Sr2MnO2F2 (space group I4/mmm, No. 139)
functional: HSE06 hybrid DFT
remark: not the ground state
elastic modulus C44: 46.52 GPa
ν_H: 0.258
v_L (polycrystal): 6.121 km/s
polycrystalline shear wave velocity: 3.495 km/s
Debye temperature Θ_D from the average sound velocity: 474.6 K

Zr3AgZn2 (space group P4/mmm, No. 123), ε_biax = -0.8% in the (001) plane
functional: HSE06 hybrid DFT
V/N: 19.0 A^3/atom

ordered GaP0.6As0.4 (space group I-4m2, No. 119)
functional: DFT-LDA
V/N: 20.5 A^3/atom

ordered Ga0.75Al0.25Sb0.5P0.5 (space group Cmm2, No. 35)
functional: DFT (PBEsol)
remark: doubtful: the gap is so narrow that the bands may be inverted
m_e*: 0.06 m0

Mg3Y3IrSi2 (space group P-62m, No. 189)
functional: GAM
electronic DOS in a window of about ±0.2 eV centered on the Fermi energy: 0.521 states/eV per atom

Y2HfO5 (space group C2/c, No. 15)
functional: r2SCAN meta-GGA
ΔE_f: -3.82 eV atom⁻¹

normal spinel magnesium aluminum oxide, under uniaxial strain of -0.8% in the [110] direction
functional: PET-MAD-S 1.6 (machine-learned potential)
isotropic average of the lattice thermal conductivity tensor at 300 K: 34.12 W/(m·K)
average lattice thermal conductivity of the isotopically pure crystal at 300 K: 34.58 W/(m·K)
experiment: unstrained MgAl2O4 (spinel, Fd-3m): thermal conductivity 14.6 W/(m K) (298 K)

ordered GeTe0.25Se1.75 (space group P3m1, No. 156)
functional: MACE-MPA-0 (machine-learned potential)
ΔE_f: -0.12 eV atom⁻¹

magnesium sulphate (MgSO4) (space group Pmn2_1, No. 31)
functional: DFT (PBEsol)
Debye temperature Θ_D from the average sound velocity: 579.3 K

Mg2AgAlSe4 (space group I-42m, No. 121), ε_biax = +1.6% in the (001) plane
functional: HISS
V/N: 25.6 A^3/atom

BaLaAgS2Se (space group Cmcm)
functional: HSE06 hybrid DFT
ΔE_f: -1.84 eV atom⁻¹

ordered LuW0.5Mo0.5 (space group P4mm, No. 99)
functional: PET-OMat-S (machine-learned potential)
K_0: 74 GPa

Mg2Pb2SnS5 (space group R3m)
functional: HSE06 hybrid DFT
computed electronic band gap: 0.77 eV

PtRhCuAl (space group P4_2/mmc, No. 131)
functional: DFT (PBEsol)
electrical resistivity at 300 K: 9.7 micro-ohm cm

ordered W0.375Mo0.625 (space group Im-3m, No. 229), fixed Nb3Mo5 cell
functional: r2SCAN meta-GGA
mean nearest-neighbour (NN) spacing: 2.773 Å
W-site bond length averaged over the 8 nearest neighbours: 2.773 Å

AsP (space group P-3m1, No. 164), pressurized to 2 GPa
functional: HSE06+D3(BJ)
remark: without LO-TO splitting
highest Γ-point phonon frequency: 444 cm-1

ordered Mg0.2Cd0.2Hg0.6S (space group R3m, No. 160)
functional: PET-MAD-S 1.6 (machine-learned potential)
Voigt–Reuss–Hill shear modulus: 13.76 GPa
VRH-averaged elastic modulus E: 38.16 GPa
elastic modulus C11: 79.62 GPa
elastic modulus C12: 47.36 GPa
elastic modulus C13: 41.34 GPa
elastic modulus C33: 84.35 GPa

MgLaPdSi2 (space group F222)
functional: DFT (PBEsol)
electronic DOS in a window of about ±0.4 eV centered on the Fermi energy: 0.269 states/eV per atom

SrBi2O4 (space group R-3m, No. 166), uniaxially strained by +4.5% along [11-20], zero transverse strain
functional: optB86b-vdW
computed smallest valence-to-conduction band gap at the same k-point: 2.557 eV

NaLiTe (space group Pnma, No. 62)
functional: r2SCAN meta-GGA
ΔE_f: -1.18 eV atom⁻¹

ordered Ba0.5Sr0.5MoO4 (space group Pm, No. 6), ε_biax = -1.6% in the (100) plane
functional: DFT (PBEsol)
remark: without LO-TO splitting
highest Γ-point phonon frequency: 913 cm-1
experiment: unstrained Ba0.5Sr0.5MoO4 (alloy, I41/a): highest zone-centre phonon 892 cm⁻¹ (FT-Raman)

PtSSe (space group C2/m, No. 12), ε_biax = +1.2% in the (100) plane
functional: PET-OMat-S+D3(BJ) (machine-learned potential)
V/N: 20.7 A^3/atom

Pb2IrO3 (space group Immm, No. 71)
functional: DFT (PBEsol)
min. optical phonon freq. at Γ (imag. as negative): -105.6 cm-1

Hf3ZrCN3 (space group Pmm2, No. 25)
functional: r2SCAN meta-GGA
ΔE_f: -1.74 eV atom⁻¹